When Ga4Ti2Hf (space group Immm) (16 GPa) is calculated with LDA, the computed bandgap energy is 0.00 eV.

We ran r²SCAN on MoTa2O8 (space group Cmm2) (remark: doubtful) and found that its effective mass of electrons is 2.77 m₀.

We ran mBJ on PbHgS2 (space group P3m1) and found that its computed bandgap energy is 1.63 eV.

When SrMnNiAs2 (space group I-4m2) is calculated with HSE06 (remark: doubtful), the magnetic moment per atom is 0.61 Bohr magnetons per atom.

We ran SG4 on Li2IrAl (space group I4/mmm) (at the lattice parameters of MgIrLi2) (remark: doubtful) and found that its near-Fermi-level density of states (DOS, window half-width ≈ 0.2 eV) is 0.393 states/eV per atom and its average Fermi velocity is 6.498 10⁵ m/s.

When InGaAlSb3 (space group Cm) (-3% uniaxial strain along [001]) is calculated with MS-PBEl, the computed Eg (direct) is 0.455 eV.

We ran r2SCAN-L on Bi2ScLi3 (space group P-3m1) and found that its near-Fermi-level density of states (DOS, window half-width ≈ 0.2 eV) is 0.150 states/eV per atom.

When Fe2YSrO5 (space group P4/mmm) is calculated with PBEsol, the aggregate shear-wave velocity VS is 3.589 km/s and the elastic-constant Debye temperature TD is 527.4 K.

When Ag2CO3 (space group P21/m) (+1.5% uniaxial deformation along [100], cell otherwise fixed) is calculated with BEEF-vdW, the effective mass of electrons is 0.70 m₀.

We ran SevenNet-0 (machine-learned potential) on NbScCa2O6 (space group Fm-3m) (remark: without LO-TO splitting) and found that its top zone-centre optical mode is 865 cm^-1.

Experimentally, unstrained AuBa (Pnma) has a volume of 32.83 Å³/atom (diffraction). When AuBa (space group Pnma) (+1.5% uniaxial strain parallel to [010]) is calculated with PBEsol, the volume is 31.7 Å³/atom.

When La4SnPTe2 (space group P2/m) is calculated with HSE06, the elastic-constant Debye temperature TD is 244.8 K.